HSE06 predicts that Hf₂ZrTiO₈ (C222, No. 21) (biaxially strained by +0.5% in the (001) plane) has a calculated direct band gap of 4.650 eV. PET-OMat-S (machine-learned potential) predicts that Ru₂CoNiAl₄ (R3̄m, No. 166) has a C44 of 100.9 GPa, a Poisson's ratio (Voigt–Reuss–Hill average) of 0.256, a longitudinal acoustic velocity (polycrystalline average) of 6.851 km s⁻¹, a speed of sound (shear waves, polycrystal) of 3.923 km s⁻¹ and a Debye temperature from elastic constants of 556.4 K. r2SCAN gives CaZnBiF (P4/nmm) a calculated direct band gap of 0.537 eV. PET-OMat-S (machine-learned potential) gives tausonite (SrTiO₃) (+3% [001] uniaxial strain) a volume per atom of 12.5 Å³ per atom. Experimentally, unstrained SrTiO3 (Pm-3m) has a volume of 11.91 Å³/atom (diffraction). rVV10 predicts that BN (P6₃/mmc, No. 194) (biaxially strained by +1.2% in the (0001) plane) has a volume per atom of 9.4 Å³ per atom. Measurements on unstrained BN (P63/mmc) find a volume of 9.04 Å³/atom (diffraction). PBE gives MgCd (P3m1) (+3% biaxial strain in the (0001) plane) a volume per atom of 23.0 Å³ per atom. As measured, unstrained MgCd (Pmma) has a volume of 21.31 Å³/atom (diffraction). optB86b-vdW predicts that a sheet of InGaSSe (remark: doubtful) has an EA of 4.80 eV. PET-OMAD-S (machine-learned potential) gives NiCu₂Zn (P4/mmm, No. 123) (remark: without LO-TO splitting) a highest Γ-point phonon frequency of 259 1/cm. PBE gives Si₂GeO₆ (C2, No. 5) (uniaxial [100] strain of +1.5%, laterally clamped) an effective mass of electrons of 0.55 m_0. PBEsol gives WTeMo₂O₁₂ (Cm, No. 8) (biaxially strained by -1% in the (001) plane) an effective mass of electrons of 0.71 m_0. PET-OMAD-S (machine-learned potential) gives NbVN₂ (P3m1, No. 156) (biaxially strained by -0.5% in the (0001) plane) an E_strain of 0.920 meV per atom and an average in-plane stress (tensile positive) of -3.128 GPa. PBE predicts that Ga2AlP3 (I-4m2) (remark: without LO-TO splitting) has a highest Γ-point phonon frequency of 435 1/cm.